crystal; space group; system; method; remark; result; experiment
BaAl4Ge2Si; P4/mmm; -; SevenNet-l3i5 (machine-learned potential); doubtful: it relaxed to a cell whose proportions differ from the given one's by over 8%; "elastic constant C44 5.71 GPa; Poisson's ratio (Hill) 0.413; vL (polycrystal) 3.446 km/s; polycrystalline transverse sound velocity 1.323 km/s; elastic Debye temperature θD 158.2 K"; -
Y2SeOF2; P4mm; -; DFT (r2SCAN); -; calculated energy gap 1.7 eV; -
TaVNi6; Cmmm; -; DFT (LDA); -; V/N 11 Å³ per atom; -
InAl2SbAs2; Cm; -; DFT-PBEsol; -; "lowest optical-branch frequency at the BZ center (negative for an imaginary mode) 57.84 cm⁻¹; average κL at room temperature 15.82 W/(m·K); average lattice thermal conductivity of the isotopically pure crystal at room temperature 15.90 W/(m·K)"; -
MgLu2GeO6; R3; -2.4% biaxial strain in the (0001) plane; DFT-PBEsol; -; V/N 11 Å³ per atom; -
Pb2SnSTe2; P3m1; -; DFT (LDA); -; ΔHf -0.4 eV atom⁻¹; -
InGa2As3; C222; -; DFT (r2SCAN); -; V/N 25 Å³ per atom; -
TeSe2; C2; -; rVV10; -; calculated minimum direct energy gap 0.396 eV; -
YInO3; Pnma; -0.8% biaxial strain in the (010) plane; DFT-PBEsol; -; calculated energy gap 2.8 eV; unstrained YInO3 (P63cm): band gap = 3.8 eV (powder, diffuse reflectance edge)
AlBrI2; P-1; -; rVV10; -; ΔHf -1.1 eV atom⁻¹; -
Sr2Ag2Al; Immm; -; DFT-PBEsol; -; "electronic density of states near the Fermi level (within about 0.2 eV) 0.572 states/eV per atom; G_VRH 19.84 GPa; E_VRH 51.68 GPa; Poisson's ratio (Hill) 0.303; vL (polycrystal) 3.638 km/s; polycrystalline transverse sound velocity 1.935 km/s"; -
Mg2PdO4; Cmmm; -; DFT-PBEsol; -; "hole effective mass (harmonic mean over directions) 1.865 m₀; G_VRH 73.18 GPa; E_VRH 181.6 GPa; Poisson's ratio (Hill) 0.241; vL (polycrystal) 6.693 km/s"; -
Nb2V3Al; R-3m; -; DFT-PBEsol; -; "elastic constant C33 334.5 GPa; elastic constant C44 83.09 GPa; direction-averaged Drude plasma frequency 3.996 eV; bare in-plane plasma frequency ωp,ab 4.006 eV; Drude plasma frequency for light polarized along c 3.976 eV; ρ0λ averaged over transport directions 9.782 10⁻¹⁶ Ω m²"; -
ordered Ni3Te1.5Se0.5; R3; -; MACE-MPA-0 (machine-learned potential); -; "G_VRH 36.35 GPa; E_VRH 95.39 GPa; elastic constant C11 139.0 GPa; elastic constant C12 70.43 GPa; elastic constant C13 50.05 GPa; elastic constant C33 143.6 GPa"; -
YLuO3; Pnma; +3% biaxial strain in the (001) plane; DFT (r2SCAN); -; V/N 14 Å³ per atom; -
Os2Se5; C2/m; -; hybrid DFT (HSE06); -; ΔHf 0.2 eV atom⁻¹; -
Ba2Sc2O5; C2/m; -; r²SCAN+D3(BJ); -; V/N 16 Å³ per atom; -
AuGaSeS; C2; -; TASK; -; average electron effective mass 0.67 m₀; -
Sc2YN3; P21/m; -; PET-OMAD-S (machine-learned potential); -; V/N 12 Å³ per atom; -
MoPt2Au; P4/mmm; -; hybrid DFT (HSE06); -; lowest optical-branch frequency at the BZ center (negative for an imaginary mode) 66.87 cm⁻¹; -
NaGaO2; I-42d; -; HSE06+BSE; -; n_BSE(589 nm) 1.864; -
fluorite CaF2; -; -; HSE06+BSE; -; "binding energy Eb of the lowest-energy direct exciton 1.268 eV; optical gap (lowest bright exciton) 8.395 eV; n_BSE(589 nm) 1.474"; exciton binding energy = 1 eV (single crystal, from exciton peak to conduction band bottom, spectra accuracy about 0.6 eV, X-ray emission/quantum yield spectra), refractive index = 1.434 (fluorite, visible light)
RhNi2Mg3; P4/mmm; -; MACE-MPA-0 (machine-learned potential); -; V/N 15 Å³ per atom; -
ZrAuAl2; P4/mmm; -; hybrid DFT (HSE06); -; "electronic density of states near the Fermi level (within about 0.2 eV) 0.322 states/eV per atom; average vF 7.196 10⁵ m/s; G_VRH 68.55 GPa; E_VRH 173.9 GPa; elastic constant C11 204.3 GPa; elastic constant C12 96.28 GPa"; -